Crystal, Symmetry, System, Theory, Remark, Result, expt.
tetragonal In2HgTe4, P-42m, -, AM05, -, volume 36 Å³ per atom, In2HgTe4 (I-4): volume = 33.81 Å³/atom (diffraction)
tetragonal NBT, P4mm, -, LDA+U, doubtful: it relaxed to a cell whose proportions differ from the given one's by over 8%, calculated smallest direct gap 2.833 eV, "NaBiTi2O6 (alloy, R3c): band gap = 3.26 eV (diffuse reflectance)"
monoclinic aluminium sulphide, C2/m, -, DFT (LDA), -, volume 17 Å³ per atom, -
Pt2Al3, I4/mmm, -, DFT-PBEsol, without LO-TO splitting, highest zone-center phonon 416 cm⁻¹, -
tetragonal Al2GaMn, I4/mmm, -, LAK, -, density of states within about 0.2 eV of the Fermi level 0.390 states/eV per atom; mean Fermi velocity 6.124 10⁵ m/s; spin polarisation near the Fermi level 1.99 %; largest spin moment on one atom 3.189 μB, -
monoclinic CaAsPN4, Cc, -, PET-OMat-S (machine-learned potential), -, transverse speed of sound in a polycrystal 3.445 km/s; elastic Debye temperature 482.8 K, -
Mg2NbPb, C2/m, -, DFT (LDA), -, calculated band gap 0.0 eV, -
trigonal ordered Si0.5Ge0.25Sn0.25, P3m1, (10-10) in-plane biaxial strain of -3%, DFT-PBEsol, -, volume 23 Å³ per atom, -
RuAsSe, P21/c, -, DFT-r2SCAN, -, volume 18 Å³ per atom, -
SiGe4C, P3m1, at 6 GPa, PET-OMat-S (machine-learned potential), -, lowest optical phonon at the zone centre (negative if imaginary) 56.31 cm⁻¹, -
tetragonal aluminum nitride, P42/mnm, P = 3 GPa, PET-OMat-S+D3(BJ) (machine-learned potential), -, mean lattice thermal conductivity at 300 K 227.9 W/(m K); lattice thermal conductivity across the c axis at 300 K 194.9 W/(m K); lattice thermal conductivity along the c axis at 300 K 293.8 W/(m K); mean lattice thermal conductivity at 300 K with a single isotope of each element 228.2 W/(m K), "AlN (2H, P63mc) at ambient pressure: thermal conductivity = 2.85 W/(cm K), or 285 W/(m K); AlN (P63mc) at ambient pressure: thermal conductivity = 250 W/(m K) (ceramic); AlN (hexagonal, P63mc) at ambient pressure: thermal conductivity = 285 W/(m K)"
γ-Si3N4, Fd-3m, -, DFT-PBEsol, -, lowest optical phonon at the zone centre (negative if imaginary) 309.4 cm⁻¹; mean lattice thermal conductivity at 300 K 119.2 W/(m K); mean lattice thermal conductivity at 300 K with a single isotope of each element 122.9 W/(m K), "Si3N4 (P63/m): thermal conductivity = 30 W/(m K) (ceramic, hot-pressed, average of commercial grades)"